Simulation summary

Task: estimate the HSE06+D3 result for ZnGeC8O8N12H20Cl4 in P-1, no. 2.
Answer: computed band gap Eg 5.23 eV

Q: What does r2SCAN+rVV10 give for Ba3TiO5 in I4/mcm?
A: The elastic shear modulus is 41 GPa and the E is 104 GPa.

Q: What does r2SCAN+rVV10 give for iron(III) niobate in C2/m, no. 12?
A: The enthalpy of formation is -2.43 eV/atom.

When BeTe (F-43m) is measured, the density is 5.09 g/cm³ (zincblende, calculated (X-ray) density) and the cohesive energy is 661 kJ/mol (heats of formation).
Task: estimate the r2SCAN result for BeTe in F-43m.
Answer: ρ 5.01 g/cm3 and cohesive energy per atom 3.50 eV/atom

Task: estimate the r2SCAN result for the (11-20) facet of sudburyite (palladium antimonide) in P63/mmc, no. 194.
Answer: surface energy σ 0.78 J m⁻²

Q: What does r2SCAN give for Pd5AgP in P4/mmm, no. 123?
A: The bulk modulus K is 165 GPa.

Q: What does r2SCAN give for KNF5 in P-1?
A: The ρ is 2.03 g/cm3, the ΔE vs. competing phases is 22 meV atom⁻¹ and the cohesive energy per atom is 2.59 eV/atom.

Task: estimate the G₀W₀@r2SCAN result for Na2W2O7 in Cmc21.
Answer: computed electronic energy gap Eg in the G0W0 approximation 3.98 eV

Task: estimate the r2SCAN+rVV10 result for Ca3Ga2S6 in R-3m, no. 166.
Answer: magnetization M 0.00 μB/atom

Task: estimate the r2SCAN result for Ni7AsP2 in Cc, no. 9.
Answer: mean atomic volume 11.4 Å3/atom

Q: What does MS2 give for TiWTc2 in Fm-3m, no. 225?
A: The computed band gap Eg is 0.00 eV.

Q: What does HSE06 with spin-orbit coupling give for ZrSbSe in Immm?
A: The computed band gap Eg is 0.00 eV.

Q: What does r2SCAN give for the (10-10) surface of Nb2W3Mo4 in P-3m1?
A: The surface energy σ is 3.32 J m⁻².

Task: estimate the r2SCAN result for Mg2Ir5AlB2 in P4/mbm.
Answer: enthalpy of formation -0.67 eV/atom

Task: estimate the r2SCAN result for LiWSbO6 in Pna21.
Answer: ρ 6.08 g/cm3, ΔE vs. competing phases 170 meV atom⁻¹ and cohesive energy per atom 5.13 eV/atom

Measurements on CuGaSe2 (I-42d) find a formation enthalpy of -316.6 kJ/mol.
Q: What does HSE06+D3 give for chalcopyrite CuGaSe2 in I-42d?
A: The enthalpy of formation is -0.59 eV/atom.

In experiments on HgS (P3221), the band gap is 2.0 eV (red form).
Q: What does G0W0 with spin-orbit coupling give for cinnabar (mercury sulfide) in P3221, no. 154?
A: The computed band gap Eg is 2.34 eV.

Q: What does r2SCAN give for W2GaC in P63/mmc, no. 194?
A: The ρ is 14.09 g/cm3, the ΔE vs. competing phases is 225 meV atom⁻¹, the cohesive energy per atom is 6.49 eV/atom and the electronic DOS g(EF) is 0.49 per eV per atom.

Q: What does RPA, on RPBE's structures give for the (0001) PrNiSb surface in P63/mmc, no. 194?
A: The ΔE_ads of CO at the RPA level is -2.01 eV.

Q: What does the study of doping limits (r2SCAN+rVV10, against HSE06's band edges) give for DyAgTe2 in P-421m, no. 113?
A: The n-type pinning energy below the CBM is 0.54 eV and the VBM-referenced Fermi energy at the hole-doping limit is -0.15 eV.

Q: What does r2SCAN give for La2MgMnO6 in R-3, no. 148?
A: The ρ is 6.46 g/cm3, the ΔE vs. competing phases is -74 meV atom⁻¹ and the cohesive energy per atom is 6.18 eV/atom.

Q: What does r2SCAN give for phosphorus in an interstitial position (P_{i}) in YTiNi in P4/nmm, no. 129?
A: The E_bind (single P interstitial) is 1.76 eV, the volume change on inserting one P atom is 16.9 Å³ and the change in total cell magnetisation on addition of one phosphorus atom is 0.00 μB.

When LiInO2 (I41/amd) is measured, the optical gap is 4.0 eV (from a Tauc plot, at an unstated temperature, by diffuse reflectance, on a powder).
Task: estimate the HSE06 result for lithium indium oxide in I41/amd, no. 141.
Answer: computed smallest direct gap 4.15 eV, computed band gap including spin-orbit coupling 3.40 eV, ρ 5.84 g/cm3 and ΔE vs. competing phases -35 meV atom⁻¹

Task: estimate the RPBE result for the (10-1) Pd4AuB surface in C2/m, no. 12.
Answer: RPBE adsorption energy of H -0.14 eV

Q: What does r2SCAN give for a dilute Ca impurity in ScHf3N in Pmn21, no. 31?
A: The enthalpy of solution of Ca is 1.64 eV, the calcium solution energy E_sol at saturation is 1.64 eV and the Ca impurity relaxation volume Ω_rel is 6.6 Å³.

Task: estimate the r2SCAN result for the (20-1) surface of Co3Se4 in C2/m.
Answer: work function 5.26 eV

Q: What does r2SCAN give for Ag8Zn4In in C2/m, no. 12?
A: The mean E_vac for a set of vacancies is 0.45 eV.

Task: estimate the r2SCAN result for YIn2Pb in P4/mmm, no. 123.
Answer: ρ 8.39 g/cm3, ΔE vs. competing phases 16 meV atom⁻¹, cohesive energy per atom 3.40 eV/atom and electronic DOS g(EF) 0.43 per eV per atom

Q: What does r2SCANh give for CuMg7Hg8O16 in C2/m?
A: The ρ is 8.22 g/cm3 and the ΔE vs. competing phases is 25 meV atom⁻¹.

Task: estimate the r2SCAN result for Ta3WC2 in P-3m1, no. 164.
Answer: elastic shear modulus 156 GPa and E 395 GPa

Q: What does r2SCAN give for helium in an interstitial position (He_{i}) in MgGa2GeN4 in I-42m, no. 121?
A: The change in total cell magnetisation on addition of one helium atom is 0.00 μB.

Task: estimate the r2SCAN result for the (110) Pd7Ge surface in Fm-3m, no. 225.
Answer: surface energy σ 1.62 J m⁻²